Compound, Space group, Functional, V/N [Å3/atom], measured
Ba₂Ge₃, Imm2, r2SCAN, 32, -
LaNpTe₆, Amm2, r2SCAN+rVV10, 32, -
Sc₄Fe₃Ga₁₆, P4/mmm, r2SCAN, 16, -
Pt₆In₅B₂, P6̄2m, r2SCAN, 17, -
SrMgCu2H6, C2/c, r2SCAN, 11, -
Sc₈C₃NS₃, R3̄m, r2SCAN, 16, -
CrFe5Al6, Cmmm, r2SCAN, 13, -
ZnScInSe₃, P2₁/m, r2SCAN+rVV10, 25, -
Sc₃Pd₄Cu, R3̄m, r2SCAN, 17, -
Ba₆Ag₂S, P2₁/c, r2SCAN, 46, -
Ba3Ag4Al7, C2/m, r2SCAN, 25, -
Y₅Ni₆, Cmmm, r2SCAN, 19, -
PdIr₂O₆, P321, r2SCAN, 10, -
PbCeCuSe4, P21/m, r2SCAN, 25, -
Ag₆CdF₁₂, R3̄, r2SCAN, 15, -
AuPaCl₆, P1̄, r2SCAN+rVV10, 28, -
C₁₈H₄Cl₄N₄S₄, P1̄, r2SCAN+rVV10, 13, "volume = 13.47 Å³/atom (93 K, diffraction)"
Sb₃O₆TeCl, Cm, r2SCAN+rVV10, 22, -
Ba₅Ga₃Al₂Sn, P6̄m2, r2SCAN, 33, -
Pd14PtTe, Amm2, r2SCAN, 15, -
TiMnCoRh, F4̄3m, r2SCAN, 14, -
Ba₂Ag₄InGa₃, P4̄m2, r2SCAN, 24, -
La₄Ag₃Zn₂, P3̄m1, r2SCAN, 26, -
RhPt₃Cu, P2₁/m, r2SCAN, 14, -